First-principles data

Compound; Symmetry; System; experiment; Theory; Result
MoBO₄; I4₁/amd; -; -; r²SCANh; "calculated min. direct gap 2.00 eV; density 5.41 g/cc; E_compound − E_competing phases 44 meV/atom"
HfGeTe; P4/nmm; -; volume 21.22 Å³/atom (diffraction); r2SCAN; volume per atom 23.8 A^3/atom
BaAu2SiS4; I222; -; -; r2SCAN; "density 5.76 g/cc; E_compound − E_competing phases 26 meV/atom; E_coh per atom 4.17 eV/atom"
MoAs; P-6m2; spin-orbit: if heavy; -; r2SCAN; "r2SCAN electron-phonon resistivity at 300 K in the lowest-resistivity direction, including any SOC correction 12.08 micro-ohm cm; resistivity along the most resistive direction divided by that along the least resistive (r²SCAN, any spin-orbit correction included) 1.34; r2SCAN Ziman electron-phonon resistivity at 77 K, SOC-corrected where applicable 1.80 micro-ohm cm; temperature coefficient of the phonon-limited resistivity at 300 K (r2SCAN, with any spin-orbit correction) 0.377 % per K; electron Drude lifetime τ_D at T = 300 K from r2SCAN, with spin–orbit correction if any 13.5 fs; ħω_p (r2SCAN, incl. any SOC correction) 4.99 eV"
CoRuPS; Pmn2₁; -; -; r2SCAN; E_f -0.43 eV/atom
Ti₄TaN₅; P6₃/mmc; (10-13) face; -; r2SCAN; surface energy 2.31 J m-2
bismuth vanadium tetraoxide (BiVO₄); Cm; -; -; r2SCAN; magnetic moment 0.00 μB per atom
YZnPO; P4/nmm; bands: hse06, direction: fastest, kelvin: 600, field: 100, length: 50; -; ensemble Monte Carlo (on r²SCAN's valleys corrected by HSE06); Monte Carlo electron mobility along the field at 600 K 42 cm²/Vs